Computed values

We ran r2SCAN+rVV10 on AlAs3CdGe [I-4] and found that its heat of formation is -0.28 eV per atom.

When ordered NiSe0.25S0.75 [P-6m2] is calculated with r2SCAN meta-GGA, the heat of formation is -0.44 eV per atom.

We ran r2SCAN meta-GGA on Fe4Ru5Rh3Sn4 [P-43m] and found that its heat of formation is -0.23 eV per atom.

When Au2O5Ru [Pmma] is calculated with r2SCAN meta-GGA, the heat of formation is -0.50 eV per atom.

We ran r2SCAN meta-GGA on Au4MoO4 [P2/c] and found that its heat of formation is -0.90 eV per atom.

We ran r2SCAN+rVV10 on PtS2Zn [P2/m] (no spin) and found that its heat of formation is -0.68 eV per atom.

When Cu3O4Ta [P-1] is calculated with r2SCAN meta-GGA, the heat of formation is -1.60 eV per atom.

When Al10O44Si15 [P1] is calculated with HSE06 hybrid DFT, the heat of formation is -2.90 eV per atom.

When CsPaTe3 [Pm-3m] is calculated with HSEsol, the heat of formation is -1.08 eV per atom.

When Ga2HfN5Ta [Pmc21] is calculated with r2SCAN meta-GGA, the heat of formation is -1.09 eV per atom.

We ran r2SCAN+rVV10 on Bi2Te5V [R-3m] and found that its heat of formation is -0.27 eV per atom.

We ran r2SCAN+U on AlCrO3 [R-3] and found that its heat of formation is -2.87 eV per atom.

When Cr2CuV [P4/nmm] is calculated with r2SCAN meta-GGA, the heat of formation is 0.06 eV per atom.

When CuFe2Zr [R3m] is calculated with r2SCAN meta-GGA, the heat of formation is -0.04 eV per atom.

We ran r2SCAN+rVV10 on BP5Si3 [Cm] and found that its heat of formation is -0.18 eV per atom.

When AlFe2Sn [Fm-3m] is calculated with r2SCAN meta-GGA, the heat of formation is 0.17 eV per atom.

We ran r2SCAN meta-GGA on Au2AgGa [P1] and found that its heat of formation is -0.13 eV per atom.

When Pd3Ru2Sb5 [P63/mmc] (no spin) is calculated with r2SCAN+rVV10, the heat of formation is -0.30 eV per atom.

When GePt2Ti [Imm2] (no spin) is calculated with r2SCAN meta-GGA, the heat of formation is -0.73 eV per atom.

When LaCu2InO5 [P1] is calculated with r2SCAN meta-GGA, the heat of formation is -1.84 eV per atom.

When Cr3Ga (Pm-3n) is measured, the formation enthalpy is -47.2 kJ/mol (powder, 298 K, direct synthesis calorimetry). When Cr3Ga [Pm-3n] is calculated with r2SCAN meta-GGA, the heat of formation is -0.01 eV per atom.

We ran r2SCAN meta-GGA on Ga2N4NiZr [Cm] and found that its heat of formation is -0.73 eV per atom.

When Al2MgMnO6 [R-3] is calculated with r2SCAN meta-GGA, the heat of formation is -2.83 eV per atom.

As measured, AgNO3 (Pbca) has a formation enthalpy of -124.39 kJ/mol (298.15 K). We ran r2SCAN+U+rVV10 on lunar caustic (AgNO3) [Cmcm] (no spin) and found that its heat of formation is -0.32 eV per atom.